Computed values

With r2SCAN, we obtain for Ga4InAs2Sb3 (R3m) a calculated Eg of 0.00 eV.

With HSEsol, we obtain for rock-salt magnesium sulfide (-1% uniaxial strain parallel to [001]) a calculated minimum vertical band gap of 4.883 eV.

With PET-OMat-S (machine-learned potential), we obtain for ordered HgS0.5Te0.5 (P3m1) (+0.5% (0001) biaxial strain) an E_strain of 0.331 meV per atom and an average in-plane stress (tensile positive) of 0.321 GPa.

Calculations on Cs6ZnSnSe6 (Cm) with PET-OMat-S+D3(BJ) (machine-learned potential) yield an atomic volume of 40.3 Å^3/atom.

With WC, we obtain for layered lithium niobite (ε_biax = +1% in the (0001) plane, all other strains zero) an E_strain of 3.334 meV per atom and an average in-plane stress (tensile positive) of 5.388 GPa.

Calculations on θ-dinickel silicide with PBE yield a density of states within about 0.2 eV of the Fermi energy of 0.556 states/eV per atom.

With HSE06, we obtain for YScTaNbO8 (P2) a calculated minimum vertical band gap of 5.512 eV.

Calculations on CuAlGeSe4 (I-4) (-1% (100) biaxial strain) with PBEsol yield a c of 10.54 Å, a ρ of 5.054 g/cc, an average nearest-neighbor distance of 2.399 Å, a minimum first-shell distance around Ge of 2.395 Å, a longest Ge bond length in the first coordination shell of 2.398 Å and a perpendicular strain ε⊥ along the (100) normal of 0.984 %. As measured, unstrained CuAlGeSe4 (I-4) has a = 5.565, c = 10.682 Å (295 K, powder X-ray diffraction). As measured, unstrained CuAlGeSe4 (tetragonal) has a density of 4.76 g/cm³ (calculated from lattice parameters, X-ray).

Calculations on a 2D sheet of TaSnTe4 (strained +1% along both in-plane axes) with PET-OMAD-S (machine-learned potential) yield a frequency of the lowest Γ-point optical mode (negative values denote imaginary frequencies) of 17.17 cm^-1.

With PET-OMAD-S+D3(BJ) (machine-learned potential), we obtain for h-ScN (P63/mmc) (remark: without LO-TO splitting) a highest-frequency Γ mode without LO–TO splitting of 527 cm^-1. In the lab, ScN (Fm-3m) shows a highest zone-centre phonon of 340.7 cm⁻¹ (film, spectroscopic ellipsometry).

Calculations on ordered Mg0.75Zn0.25S (Pm-3m) with SevenNet-0 (machine-learned potential) yield a ΔHf of -1.19 eV per atom.

With r2SCAN+D3(BJ), we obtain for Sn5ZnO6 (P4mm) a CBM effective mass of 0.38 m₀.

Calculations on ZrMoCN (R3m) with WC yield a density of states within about 0.2 eV of the Fermi energy of 0.382 states/eV per atom and a ⟨vF⟩ of 4.850 10⁵ m/s.

With MACE-MPA-0 (machine-learned potential), we obtain for ordered Cd0.25Zn0.75Te (P3m1) an atomic volume of 31.5 Å^3/atom.

With LDA, we obtain for C15 yttrium dialuminide an atomic volume of 19.1 Å^3/atom.

Calculations on PbSc2ZrO6 (I-42m) with PBEsol yield an atomic volume of 12.4 Å^3/atom.

With r2SCAN, we obtain for CaPb2 (P63/mmc) a ΔHf of -0.40 eV per atom.

With RPBE, we obtain for LaCoO3 (lanthanum cobaltite) (R-3c) a net magnetic moment μ of 0.26 μB per atom. Experimentally, LaCoO3 (phase not stated) has a saturation moment per atom of 0.14 μB (epitaxial film under tensile strain).

Calculations on YSc2N3 (P4/mmm) (-1.5% biaxial strain in the (100) plane) with PET-MAD-S 1.6 (machine-learned potential) yield an E_strain of 7.326 meV per atom and an average in-plane stress (tensile positive) of -6.384 GPa.

Calculations on Fe4Co3Pt (P4/mmm) (-1% (100) biaxial strain) with PET-OMat-S (machine-learned potential) yield an atomic volume of 12.2 Å^3/atom.

Calculations on beta-silicon nitride (P63/m) (-1% uniaxial strain parallel to [0001]) with PBEsol yield a directionally averaged hole effective mass (harmonic mean) of 1.038 m₀, an E_strain of 1.783 meV per atom and a uniaxial stress (+ tensile, − compressive) of -4.961 GPa.

With LDA, we obtain for CuSnO2 (P4mm) (-1.5% (001) biaxial strain) an E_strain of 5.227 meV per atom and an average in-plane stress (tensile positive) of -3.202 GPa.

With PBE+U, we obtain for CdCl2 (cadmium chloride) (R-3m) a calculated minimum vertical band gap of 3.434 eV. As measured, CdCl2 (R-3m) has a band gap of 6.4 eV (single crystal, near-normal-incidence reflectance).

With PBE, we obtain for AlNbO4 (aluminum niobate) (Pmma) a ΔHf of -2.74 eV per atom.